Calculated properties

| crystal | symmetry | system | measured | functional | remark | result |
|---|---|---|---|---|---|---|
| Y2AlGaN4 | C2/m | - | - | SCAN | - | theoretical band gap 1.49 eV |
| WC-type ZrS | P-6m2 | - | - | HISS | - | lowest optical phonon at the zone centre (negative if imaginary) 329.0 cm⁻¹ |
| Cs₂KLuCl₆ | Fm-3m | - | - | HSE06 hybrid DFT | - | volume 35.1 Å³ per atom |
| FeCo2Ga | Fm-3m | +2.4% biaxial strain in the (001) plane | - | PET-OMat-S (machine-learned potential) | without LO-TO splitting | top optical phonon 243 cm⁻¹ |
| CsRb₃Pd₂Te₄ | C2 | - | - | DFT (PBEsol) | - | longitudinal speed of sound in a polycrystal 2.482 km/s; transverse speed of sound in a polycrystal 1.157 km/s; elastic Debye temperature 118.6 K |
| KYSSe | R3m | - | - | HISS | - | mean electron mass 0.52 electron masses |
| Mg₂RuGa₃ | R-3m | (0001) in-plane biaxial strain of -3% | - | r2SCAN meta-GGA | - | strain normal to the (0001) plane 1.664 % |
| CaCu2SiS4 | I-42m | - | - | DFT (PBEsol) | - | volume 19.1 Å³ per atom |
| MgGeN₂ | R3m | [0001] axis strained uniaxially by +0.5% | MgGeN2 (Pna21): band gap 4.28 eV (film, optical transmittance) | r²SCAN50 | - | theoretical smallest direct gap 4.669 eV; energy relative to the unstrained cell 0.284 meV/atom; uniaxial stress, positive in tension 1.697 GPa |
| K₆Au₂SeS₃ | R3 | - | - | r2SCAN meta-GGA | - | volume 32.4 Å³ per atom |
| ordered Ba₀.₈Ca₀.₂Te | I4/mmm | (110) in-plane biaxial strain of +0.8% | - | PBE0 | - | volume 42.2 Å³ per atom |
| Cd3ZnS3Te | Pm | +1% biaxial strain in the (010) plane, other dimensions held | - | HSE06 hybrid DFT | - | theoretical band gap 1.58 eV |
| ZnAl2B6 | P6/mmm | - | - | HSE06 hybrid DFT | - | bulk modulus 195 GPa |
| Ga₂Sb₂S₃Te₃ | R-3m | - | - | TM | doubtful: it includes the strain energy of another functional's geometry | energy of formation -0.27 eV per atom |
| Ca₂MgAu | Cmmm | - | - | DFT-LDA | - | density of states within about 0.4 eV of the Fermi level 0.685 states/eV per atom |
| MgZrIrIn | F-43m | [110] axis strained uniaxially by -1.5% | - | MS2 | - | energy relative to the unstrained cell 1.806 meV/atom; uniaxial stress, positive in tension -2.104 GPa |
| Ta₅Fe | P4/mmm | (100) in-plane biaxial strain of +2.4% | - | EAM (force field) | - | volume 16.8 Å³ per atom |
| HfO2 | C2/m | - | - | r2SCAN meta-GGA | - | mean distance from the Hf site to its first shell of neighbours 2.078 Å |
| In₃B₂NP₄ | R3m | - | - | PET-MAD-S 1.6 (machine-learned potential) | - | bulk modulus 95 GPa |
| Ni₃Sn₄ | C2/m | under 20 GPa | - | PET-OMat-S (machine-learned potential) | without LO-TO splitting | top optical phonon 309 cm⁻¹ |
| Ag2GeS2Te | Cmc21 | - | - | GW (G₀W₀@HSE06) | - | theoretical band gap 1.64 eV |
| ZnBi2ZrO6 | R3 | - | - | DFT (PBEsol) | - | bulk modulus 99 GPa |
| L12 Cu3Ag | Pm-3m | - | - | DFT (PBEsol) | - | bulk modulus 152 GPa |
| La₃O₄I | P4/mmm | lattice parameters set to La₃O₄At values | - | HSE06 hybrid DFT | - | theoretical smallest direct gap 4.107 eV |
| AlNbO₄ | I-4m2 | input structure: Imm2 | - | r2SCAN meta-GGA | - | energy of formation -3.00 eV per atom |
| KTl₂TaO₄ | Cm | - | - | SevenNet-0 (machine-learned potential) | - | lowest optical phonon at the zone centre (negative if imaginary) 28.27 cm⁻¹ |
| Sc₃In₂GaN₆ | P3m1 | strained +2.25% in shear between [1-100] and [0001] | - | r2SCAN meta-GGA | without LO-TO splitting | top optical phonon 682 cm⁻¹ |
| Hf₂N₂Se | C2/m | - | - | DD-RSH-CAM | - | theoretical band gap 1.52 eV |
| TaS2H | R3m | - | - | r²SCAN+D3(BJ) | - | mean electron mass 0.66 electron masses |
| thortveitite-type Sc₂Si₂O₇ | - | under 6 GPa | - | r2SCAN meta-GGA | - | theoretical band gap 5.09 eV |
| LuInO₃ | P2₁/m | lattice parameters set to LuYO₃ values | - | DD-RSH-CAM+SOC | - | theoretical band gap 4.24 eV |
| SrCaSeTe | R3m | - | - | DFT (PBEsol) | without LO-TO splitting | top optical phonon 208 cm⁻¹ |